DFT results

[DFT (PBE)] Cu2S4SnZn (I-4, tetragonal): V/N = 20.5 Å3/atom; vs expt.: volume = 20.02 Å³/atom (293 K, diffraction)
[DFT (LDA)] Ge2O8SiZr (Imm2, orthorhombic), at 4 GPa: V/N = 9.5 Å3/atom
[DFT (PBE)] CaSe2Sn (R-3m, rhombohedral): V/N = 27.6 Å3/atom
[DFT (r2SCAN)] Pb2HfTiO6 (P4/mmm): V/N = 13.2 Å3/atom
[DFT (PBE)] tetragonal perovskite KNbO3, +0.75% biaxial strain in the (001) plane: V/N = 13.7 Å3/atom; vs expt.: unstrained KNbO3 (P4mm): volume = 12.98 Å³/atom (diffraction)
[optB88-vdW] Hg2PdZn (Pmm2, orthorhombic), -1.5% biaxial strain in the (001) plane: V/N = 19.2 Å3/atom
[DFT (r2SCAN)] Au2Ge2LiNa (Imm2, orthorhombic), +0.8% biaxial strain in the (100) plane: V/N = 19.1 Å3/atom
[DFT (PBEsol)] HfTiMo2N4 (Pmm2): V/N = 10.0 Å3/atom
[PET-OMat-S (machine-learned potential)] WMo3Ru12 (Pmm2): V/N = 14.3 Å3/atom
[PET-OMAD-S (machine-learned potential)] Sn3Si (P-4m2): V/N = 30.6 Å3/atom
[PBE+U] Ag2Gd2Pb (P4/mbm, tetragonal): V/N = 25.6 Å3/atom
[DFT (LDA)] ordered Ge0.25Si0.75 (R3m, rhombohedral), +1.5% biaxial strain in the (0001) plane: V/N = 20.5 Å3/atom
[DFT (PBEsol)] MnAu2Al (Fm-3m): V/N = 15.6 Å3/atom
[MACE-MPA-0 (machine-learned potential)] As4Mg3Pd3 (P-43m, cubic), +1.6% uniaxial strain along [111]: V/N = 21.5 Å3/atom
[PET-OMAD-S (machine-learned potential)] Al8CuRh2Ti (Cmmm, orthorhombic), +1.5% uniaxial strain along [001]: V/N = 17.4 Å3/atom
[DFT (r2SCAN)] Nb3O8Ti (Immm, orthorhombic), at 4 GPa: V/N = 11.3 Å3/atom
[DFT (PBE)] Br3Cl3Cs2Sn2 (P-4m2, tetragonal): V/N = 38.6 Å3/atom
[rev-vdW-DF2] Bi4CdTe7 (P-3m1, trigonal), at 4 GPa: V/N = 30.8 Å3/atom
[MS2] Br3CsCu (P63/mmc, hexagonal): V/N = 31.0 Å3/atom; vs expt.: Br3CsCu (C2221): volume = 30.98 Å³/atom (diffraction)
[MACE-MPA-0 (machine-learned potential)] CoFeGa2 (P4/mmm, tetragonal), -3.6% uniaxial strain along [110]: V/N = 12.2 Å3/atom
[DFT (PBEsol)] AsNa (P212121, orthorhombic), at 3 GPa: V/N = 21.7 Å3/atom
[DFT (LDA)] NiSi2Ta2V (Amm2, orthorhombic), at 6 GPa: V/N = 13.3 Å3/atom
[DFT (r2SCAN)] Co3PtSi8 (C2/m): V/N = 13.2 Å3/atom
[DFT (LDA)] CuTi (Amm2, orthorhombic), -3% uniaxial strain along [100]: V/N = 13.4 Å3/atom; vs expt.: unstrained CuTi (P4/mmm): volume = 14.08 Å³/atom (diffraction)